## ScBi2YO8 (space group C2/c)
r2SCAN results
net magnetization: 0.00 μ_B/atom

## Pt13Ni3 (space group Amm2)
r2SCAN results
E_form: -0.06 eV per atom

## MgCu2SiSe4 (space group I-42m)
PBEsol results
E_form: -0.52 eV per atom

## Ti4YSrBaKO12 (space group Amm2)
r2SCAN results
electron polaron level depth (E_CBM − ε_pol): 0.65 eV
E_ST (electron): 0.06 eV
energy level below the CBM of an electron self-trapped on Ti: 0.65 eV

## NbPt7B (space group P4/mcc), face: (0 0 1)
r²SCAN+rVV10 results
surface energy γ of the (001) face with its energetically favored termination: 1.25 J m⁻²
Φ_(001) (most stable termination): 5.47 eV

## Ga27As26N (space group P1)
r2SCAN results
net magnetization: 0.00 μ_B/atom

## CoBaN (space group Pnma)
r2SCAN results
ρ: 5.73 g cm⁻³
decomposition energy ΔE_d (compound minus competing phases): -68 meV/atom
cohesive energy of the solid: 4.40 eV per atom
total DOS at the Fermi energy: 0.04 per eV per atom

## V5Sn12S22 (space group P-1)
r²SCAN+rVV10 results
ρ: 4.73 g cm⁻³
decomposition energy ΔE_d (compound minus competing phases): 47 meV/atom
cohesive energy of the solid: 4.15 eV per atom
total DOS at the Fermi energy: 0.23 per eV per atom

## GaAs (space group P42/mnm)
HSE06 results
calculated smallest direct band-gap energy E_g,dir: 1.31 eV
calculated SOC-corrected band gap: 1.20 eV
ρ: 4.96 g cm⁻³
decomposition energy ΔE_d (compound minus competing phases): 80 meV/atom
expt.: GaAs (F-43m): band gap = 1.42 eV (300 K); GaAs (zincblende, F-43m): band gap = 1.42 eV (298 K), density = 5.32 g/cm³ (300 K)

## K2SbOF5 (space group P4nc), (101) surface
r²SCAN+rVV10 results
surface energy per unit area: 0.20 J m⁻²

## MnMg2O4 (space group P4122)
r²SCANh results
remark: the magnetic order is undecided
maximum local moment m_max: 2.56 μB
magnetisation μ_0M: 0.00 T
energy advantage of parallel spin alignment over the best alternative arrangement: -1 meV per magnetic atom

## In4Na5I9 (space group I4/mmm), interstitial H atom
the study of a defect (r²SCAN+rVV10, against HSE06's band edges) results
defect formation energy at mid-gap under the most favorable growth conditions: 1.23 eV

## Sn4Pt (space group P3121)
r2SCAN results
net magnetization: 0.00 μ_B/atom

## Ca2TlLiO4 (space group I4/mmm)
HSE06 results
calculated energy gap: 1.74 eV

## CeZr2CN2 (space group C2/m)
PBEsol results
net magnetization: 0.00 μ_B/atom

## SiOS (space group C2)
derived from HSE06, and from the study of self-trapping (r²SCAN+rVV10, with the carrier's self-interaction removed) results
calculated bandgap minus the depth of the self-trapped hole (STH) level: 4.36 eV

## SnCa4Se5(100) surface (space group I4/m)
r²SCAN+rVV10 results
surface energy per unit area: 0.63 J m⁻²

## GaAgSi3H2Br2Cl (space group C2/m)
derived from a search for surface states (r²SCAN) results
surface-to-bulk band gap ratio (semilocal DFT): 100 %

## Hf10Ge7(3-1-21) surface (space group P-31m)
r2SCAN results
workfunction: 4.08 eV

## Cu2BaGeSe4 (space group P3121), As at the Se position
the study of a defect (r²SCAN, along one configuration coordinate) results
total Huang-Rhys (HR) factor of the defect centre: 5.9

## Ce4Ni3N7 (space group Immm)
r²SCAN+rVV10 results
K_0: 206 GPa

## Sm2O3 (space group Ia-3)
r2SCAN results
average volume per atom: 16.3 Å3/atom
expt.: volume = 16.25 Å³/atom (diffraction)

## SnNbTiHfB5 (space group Cmcm)
r2SCAN results
net magnetization: 0.00 μ_B/atom

## V2ScO4 (space group Fd-3m)
r2SCAN results
K_0: 189 GPa

## Zn9In(CN2)10 (space group P1), (1-10) surface
r2SCAN results
surface energy per unit area: 0.43 J m⁻²

## Ti15O14N7 (space group P-3)
r2SCAN results
K_0: 138 GPa

## GaSnSbO6 (space group Cmmm)
r2SCAN results
calculated energy gap: 1.88 eV

## InTlCl2(331) surface (space group Fm-3m)
r²SCAN+rVV10 results
surface energy per unit area: 0.28 J m⁻²

## Er2ZnSe4 (space group R-3m)
r2SCAN results
remark: 4f moments left out
net magnetization: 0.00 μ_B/atom

## Pd2Ag2O7 (space group Fd-3m)
r2SCAN results
average volume per atom: 11.3 Å3/atom

## AgNb3(221) surface (space group Pm-3n)
r2SCAN results
workfunction: 3.85 eV

## Li2Zr3Sn3N (space group P63/mcm)
PBEsol results
average volume per atom: 18.1 Å3/atom